Q: What does DFT (r2SCAN) give for cubic TiVMo2 (F-43m)?
A: The cell volume per atom is 15.3 Å^3/atom.

Q: What does DFT (r2SCAN) give for tetragonal TiRh4In3 (I4/mmm)?
A: The cell volume per atom is 16.0 Å^3/atom.

Task: estimate the DFT (r2SCAN) result for triclinic Eu2GeO4(CO3) (P-1).
Answer: cell volume per atom 12.6 Å^3/atom

Q: What does DFT (r2SCAN) give for Ca2Y2Rh3 (R-3m)?
A: The cell volume per atom is 22.9 Å^3/atom.

Task: estimate the r²SCAN+rVV10 result for LiHI (Immm).
Answer: cell volume per atom 26.0 Å^3/atom

Q: What does DFT (r2SCAN) give for orthorhombic RhIr2Al8 (Immm)?
A: The cell volume per atom is 14.9 Å^3/atom.

Q: What does DFT (r2SCAN) give for monoclinic RbPbNbO4 (P21/m)?
A: The cell volume per atom is 22.1 Å^3/atom.

Q: What does DFT (r2SCAN) give for tetragonal Nd2MgCu2 (P4/mbm)?
A: The cell volume per atom is 23.3 Å^3/atom.
In the lab, it shows a volume of 23.26 Å³/atom (diffraction).

Q: What does r²SCAN+rVV10 give for K2BaZn2S4 (C2/m)?
A: The cell volume per atom is 27.4 Å^3/atom.

Q: What does DFT (r2SCAN) give for hexagonal NaGaSiO4 (P63)?
A: The cell volume per atom is 12.9 Å^3/atom.

Task: estimate the DFT (r2SCAN) result for CaTiIr2Si (I-4m2).
Answer: cell volume per atom 17.9 Å^3/atom

Task: estimate the DFT (r2SCAN) result for cubic Li2YTl (Fm-3m).
Answer: cell volume per atom 19.8 Å^3/atom

Q: What does DFT (r2SCAN) give for orthorhombic Sr3Ag4Ga4 (Immm)?
A: The cell volume per atom is 24.3 Å^3/atom.

Q: What does DFT (r2SCAN) give for monoclinic SrCuTeO5 (C2/c)?
A: The cell volume per atom is 13.1 Å^3/atom.

Task: estimate the DFT (r2SCAN) result for ErNiSn (Pnma).
Answer: cell volume per atom 19.7 Å^3/atom
As measured, it has a volume of 19.88 Å³/atom (diffraction).

Task: estimate the r²SCAN+U result for trigonal BaHgNiF6 (P-31c).
Answer: cell volume per atom 17.1 Å^3/atom